Calculated properties

| compound | symmetry | case | theory | remark | result | experiment |
|---|---|---|---|---|---|---|
| wurtzite SiGe | P63mc, No. 186 | +3.6% isotropic strain within the (0001) plane | vdW-DF-cx | without LO-TO splitting | highest zone-center phonon 380 cm⁻¹ | Si0.5Ge0.5 (diamond-type random alloy, Fd-3m): highest zone-centre phonon = 490 cm⁻¹ (film, 300 K, Raman scattering) |
| Li2VBiO6 | R3, No. 146 | using the Li2NbBiO6 cell parameters | r²SCAN+rVV10 | doubtful | electron effective mass 0.76 electron masses | - |
| Cu2InAlO4 | C2/m | -0.5% uniaxial strain along [100] | SevenNet-0+D3(BJ) (machine-learned potential) | - | energy relative to the unstrained cell 0.249 meV/atom; uniaxial stress, positive in tension -1.327 GPa | - |
| HfZrSnSe6 | P3m1, No. 156 | (0001) plane strained biaxially by +2%, remaining dimensions unchanged | PBE0@PBE | - | calculated band gap 1.7 eV | - |
| AlAs | - | -0.8% isotropic strain within the (110) plane | PBEsol | - | calculated band gap 1.3 eV | unstrained AlAs (F-43m): band gap = 2.17 eV (300 K, indirect) |
| MgZnSSe | R3m, No. 160 | - | PBEsol | - | hole mass (harmonic mean over directions) 0.319 m_e | - |
| Ca4CCl4 | I4/mmm, No. 139 | - | r2SCAN | - | lattice constant a 5.269 Å; lattice constant c 14.18 Å; density 2.650 g/cm³; mean distance to the nearest neighbour 2.726 Å | - |
| rhombohedral Sb2Se3 | - | - | LDA | - | shear modulus (Hill average) 30.49 GPa; Young's modulus (Hill average) 75.58 GPa; elastic constant C11 104.2 GPa; elastic constant C12 28.71 GPa; elastic constant C13 30.93 GPa; elastic constant C33 59.48 GPa | - |
| K4AsI | I4/mmm | - | PET-OMAD-S (machine-learned potential) | - | lowest optical phonon at the zone centre (negative if imaginary) 28.19 cm⁻¹ | - |
| CeRu4P12 | Im-3 | - | LDA | - | lowest optical phonon at the zone centre (negative if imaginary) 86.89 cm⁻¹ | - |
| HfZr2N3 | C2/m, No. 12 | - | PBE | - | density 9.300 g/cm³; mean distance to the nearest neighbour 2.272 Å | - |
| Ir2NiCu | I4/mmm | - | SCAN | - | density of states within about 0.2 eV of the Fermi level 1.196 states/eV per atom; mean Fermi velocity 3.240 10⁵ m/s | - |